Benchmark for Tl2O (R-3m)

### Volume
| source | value | notes |
|---|---|---|
| PBE0 | 24.05 Å³/atom | calculated |
| optB86b-vdW | 23.16 Å³/atom | calculated |
| HSEsol | 22.39 Å³/atom | calculated |
| r2SCAN+D4 | 23.08 Å³/atom | calculated |
| revTPSS | 22.52 Å³/atom | calculated |
| PBE+D3(BJ) | 23 Å³/atom | calculated |
| LDA | 21.54 Å³/atom | calculated |
| r²SCAN | 23.82 Å³/atom | calculated |
| PBE | 25.23 Å³/atom | calculated |
| MS2 | 22.36 Å³/atom | calculated |
| vdW-DF-cx | 22.49 Å³/atom | calculated |
| MACE-MPA-0+D3(BJ) (machine-learned potential) | 24.5 Å³/atom | calculated |
| HSE06 | 24.09 Å³/atom | calculated |
| PBEsol | 22.39 Å³/atom | calculated |
| measured | 22.51 Å³/atom | diffraction |

### Lattice constant a
| source | value | notes |
|---|---|---|
| PBE+D3 | 3.568 Å | calculated |
| revTPSS | 3.506 Å | calculated |
| r2SCAN+rVV10 | 3.503 Å | calculated |
| PBE0 | 3.553 Å | calculated |
| HSEsol | 3.476 Å | calculated |
| PBE | 3.622 Å | calculated |
| LAK | 3.663 Å | calculated |
| r²SCAN | 3.539 Å | calculated |
| vdW-DF-cx | 3.519 Å | calculated |
| HSE06 | 3.555 Å | calculated |
| BEEF-vdW | 3.68 Å | calculated |
| r2SCAN+D3 | 3.517 Å | calculated |
| LDA | 3.442 Å | calculated |
| PBEsol | 3.505 Å | calculated |
| measured | 3.516 Å | trigonal |

### Lattice constant c
| source | value | notes |
|---|---|---|
| vdW-DF-cx | 37.76 Å | calculated |
| PBE | 39.97 Å | calculated |
| revTPSS | 38.09 Å | calculated |
| r²SCAN | 39.44 Å | calculated |
| PBE0 | 39.59 Å | calculated |
| PBEsol | 37.83 Å | calculated |
| HSE06 | 39.62 Å | calculated |
| LAK | 41.08 Å | calculated |
| LDA | 37.12 Å | calculated |
| vdW-DF2 | 40.73 Å | calculated |
| r2SCAN+D4 | 38.74 Å | calculated |
| PBE+D3(BJ) | 37.49 Å | calculated |
| MS2 | 37.85 Å | calculated |
| rVV10 | 38.12 Å | calculated |
| measured | 37.84 Å | diffraction |
| measured | 37.67 Å | trigonal |